Computed values

Crystal & Space group & System & Method & Remark & Result & experiment \\
\hline
Co₅Al₄Si & #123 & - & HSE06 & - & total magnetic moment per atom 0.25 μB/atom & - \\
ordered Hf₀.₂₅Ti₀.₇₅O₂ & #166 & - & DSH & - & calculated bandgap 3.53 eV & - \\
Co (cobalt metal) & #213 & -3% biaxial strain in the (110) plane & PET-OMat-S (machine-learned potential) & - & atomic volume 10.6 Å³ per atom & unstrained Co (Fm-3m): volume = 11.13 Å³/atom (diffraction) \\
C₂H₂N₄O₁₂ & #14 & +1.2% biaxial strain in the (010) plane & r²SCAN & doubtful & electron effective mass 8.71 m0 & - \\
rhombohedral lanthanum aluminium oxide & - & +1.2% shear strain between [1-100] and [11-20] & HSE06 & - & calculated lowest direct bandgap 5.282 eV; energy relative to the unstrained structure 0.408 meV/atom; shear stress 1.151 GPa & unstrained LaAlO3 (perovskite, R-3c): band gap = 5.6 eV \\
BiOF & R-3m & - & TASK & - & calculated lowest direct bandgap 4.673 eV & BiOF (P4/nmm): band gap = 3.6 eV (direct) \\
LiBGeS4 & I-4 & I-4 order with 78% unlike pairs & r2SCANh & - & calculated bandgap 2.51 eV & - \\
Nb₃WMo₄ & #123 & - & HSE06 & - & calculated bandgap 0.00 eV & - \\
C4H12CuN2O4 & P21/c & at 1 GPa & rVV10 & - & maximum local spin moment 0.583 μB & - \\
ordered Cs₀.₅Na₀.₅Br & #129 & - & r²SCAN & - & formation energy from the elements -1.98 eV/atom & - \\
RbCuCoTe2 & I-4m2 & - & HSE06 & - & total magnetic moment per atom 0.60 μB/atom & - \\
paraelectric lithium metatantalate & - & - & evGW0@r2SCAN & - & calculated bandgap 4.99 eV & LiTaO3 (R3c): band gap = 4.7 eV \\
CaCoPtSi₂ & #119 & - & HSE06 & - & DOS near EF (about ±0.2 eV) 0.369 states/eV per atom; spin polarization near the Fermi level 0.70 %; maximum local spin moment 1.770 μB & - \\
VRh & Pmma & on the lattice of NbRh & r²SCAN & - & DOS near EF (about ±0.2 eV) 0.808 states/eV per atom; Fermi velocity averaged over the Fermi surface 4.296 10⁵ m/s; spin polarization near the Fermi level 10.63 %; maximum local spin moment 1.808 μB & - \\
monoclinic benzene (C₆H₆) & #14 & at 1 GPa & mBEEF & - & electron effective mass 1.42 m0 & - \\
Ag3Cl5 & C2/m & - & PET-OMat-S (machine-learned potential) & doubtful: it relaxed to a cell whose proportions differ from the given one's by over 8% & bulk elastic modulus 13 GPa & - \\
Nb₁₅Sn & #221 & - & GGA-PBEsol & - & formation energy from the elements -0.04 eV/atom & - \\
LaIrPdSb₂ & #129 & - & SCAN & - & DOS near EF (about ±0.2 eV) 0.398 states/eV per atom & - \\
TiRhCu₂ & #139 & +3% uniaxial strain along [100] & r2SCAN-L & - & DOS near EF (about ±0.2 eV) 0.443 states/eV per atom; Fermi velocity averaged over the Fermi surface 3.630 10⁵ m/s & - \\
alpha-stannous selenide & #62 & +2.25% shear strain between [010] and [001] & rev-vdW-DF2 & - & orientationally averaged effective hole mass (harmonic average) 0.266 m0; energy relative to the unstrained structure 1.608 meV/atom; shear stress 0.840 GPa & unstrained SnSe (orthorhombic, Pnma): hole mass = 0.15 m_e (density-of-states) \\
Na₂Li₂MoO₄ & #12 & - & GGA-PBEsol & - & DOS near EF (about ±0.2 eV) 0.365 states/eV per atom; spin polarization near the Fermi level 97.39 %; maximum local spin moment 1.184 μB & - \\
In₄AlPBi₄ & #44 & - & GGA-PBEsol & - & DOS near EF (about ±0.2 eV) 0.094 states/eV per atom & - \\
BeMg₂SeTe₂ & #44 & +2.4% biaxial strain in the (010) plane, other dimensions held & GGA-PBEsol & - & strong-absorption onset (α = 10 μm⁻¹) 3.286 eV; reflectance at 589 nm 23.54 %; n(589 nm) 2.882; extinction coefficient at 589 nm 0.090; n(193 nm) 1.462; extinction coefficient at 193 nm 2.354 & - \\
Cd₅ZnSTe₅ & #25 & - & HSE06 & - & strong-absorption onset (α = 10 μm⁻¹) 2.957 eV; reflectance at 589 nm 22.98 %; n(589 nm) 2.820; extinction coefficient at 589 nm 0.233; n(193 nm) 1.848; extinction coefficient at 193 nm 1.906 & - \\
ordered GeSe₀.₅Te₀.₅ & - & 2D slab & GGA-PBEsol & - & electron effective mass 0.10 m0 & - \\
CsNaHgBi & #160 & - & PET-OMat-S (machine-learned potential) & - & formation energy from the elements -0.27 eV/atom & - \\
Nb₅Re₂ & #166 & - & PET-OMat-S (machine-learned potential) & - & Hill shear modulus 79.87 GPa; aggregate Young's modulus Y (VRH) 214.0 GPa; elastic tensor component C11 323.1 GPa; elastic tensor component C12 167.5 GPa; elastic tensor component C13 175.9 GPa; elastic tensor component C33 314.7 GPa & - \\
ordered Zr₀.₂₅Ti₀.₇₅O₂ & #6 & +2.4% uniaxial strain along [010], other dimensions held & r2SCAN+rVV10 & - & calculated bandgap 2.93 eV & - \\
SrPdAl2 & P21/m & - & OFR2 & - & DOS near EF (about ±0.4 eV) 0.462 states/eV per atom & - \\
V₄Mo₃ & #166 & - & r²SCAN & - & atomic volume 14.2 Å³ per atom & - \\
IrSn₂ & #225 & -0.75% biaxial strain in the (110) plane & PET-MAD-S 1.6 (machine-learned potential) & - & atomic volume 21.4 Å³ per atom & unstrained IrSn2 (Fm-3m): volume = 21.22 Å³/atom (diffraction) \\
Re₄Fe₂PtNi₃ & #99 & - & vdW-DF-cx & - & DOS near EF (about ±0.2 eV) 1.032 states/eV per atom; spin polarization near the Fermi level 8.97 %; maximum local spin moment 1.948 μB & - \\